With an optimally tuned hybrid with spin-orbit coupling, we obtain for YInS3 (P21/m) a theoretical electronic band gap of 3.68 eV.
With revTPSS, we obtain for CaCo2As2 (I4/mmm) a theoretical electronic band gap of 0.00 eV.
Calculations on Na2Pb3S4 (R-3m) with optB86b-vdW yield a theoretical electronic band gap of 0.98 eV.
Calculations on PbZnB2O5 (C2) with DD-r2SCANH with spin-orbit coupling yield a theoretical electronic band gap of 5.58 eV.
Calculations on PbHfS3 (Pnma) with an optimally tuned hybrid with spin-orbit coupling yield a theoretical electronic band gap of 1.99 eV.
With r2SCAN meta-GGA, we obtain for Ga7Sb(BF4)8 (I-42m) a theoretical electronic band gap of 1.11 eV.
Calculations on MgCd2ZnTe4 (I-4) with HSE06+D3 yield a theoretical electronic band gap of 2.28 eV.
With GW (G0W0@HSE06), we obtain for inverse spinel Zn2SnO4 (Imma) (start: HSE06) a theoretical electronic band gap of 3.73 eV.
Experimentally, MgSiAs2 (I-42d) has a band gap of 1.83 eV. Calculations on chalcopyrite MgSiAs2 (I-42d) with G0W0 with spin-orbit coupling yield a theoretical electronic band gap of 2.05 eV.
In experiments on SrGeO3 (cubic perovskite, Pm-3m), the band gap is 2.7 eV. Calculations on SrGeO3 (P-1) with HSE06 hybrid DFT yield a theoretical electronic band gap of 5.25 eV.
With HSEsol, we obtain for KCu2S3 (Cmcm) a theoretical electronic band gap of 0.00 eV.
Calculations on MnFeAl4 (P4/mmm) with r2SCAN meta-GGA yield a theoretical electronic band gap of 0.00 eV.
With G0W0 with spin-orbit coupling, we obtain for ordered Mg0.75Zn0.25Se (Pmn21) a theoretical electronic band gap of 3.99 eV.
Experiment gives Li2CdSnS4 (Pmn21) a band gap of 3.26 eV (powder, diffuse reflectance). With HSE06 hybrid DFT, we obtain for wurtz-stannite Li2CdSnS4 a theoretical electronic band gap of 3.09 eV.
Calculations on Ag2Al2SeS3 (C2) with DD-r2SCANH with spin-orbit coupling yield a theoretical electronic band gap of 3.50 eV.
As measured, Cu2CdSnS4 (tetragonal, I-42m) has a band gap of 1.4 eV. With r2SCAN meta-GGA, we obtain for Cu2CdSnS4 (Pmn21) a theoretical electronic band gap of 0.33 eV.
With HSE06+D3, we obtain for ordered Sb2Se2.625S0.375 (P-1) a theoretical electronic band gap of 1.42 eV.
Calculations on CsBiMgSe3 (P21/m) with r2SCANh yield a theoretical electronic band gap of 2.39 eV.
With HSE06 hybrid DFT, we obtain for TlBC4N4 (I41/a) a theoretical electronic band gap of 6.20 eV.
With HSE06 hybrid DFT, we obtain for ordered Mg0.2Zn0.8S (I-4) a theoretical electronic band gap of 3.65 eV.
Calculations on Li2SnN2 (P-3m1) with HSE06 hybrid DFT yield a theoretical electronic band gap of 3.24 eV.
With HSE06 hybrid DFT, we obtain for SrBe(AsO4)F (Cc) a theoretical electronic band gap of 6.48 eV.
Calculations on TlNi3Se3 (R-3) with HSE06 hybrid DFT yield a theoretical electronic band gap of 0.00 eV.
With r2SCAN meta-GGA, we obtain for Dy2RuSi2 (C2/m) (remark: 4f levels left out) a theoretical electronic band gap of 0.00 eV.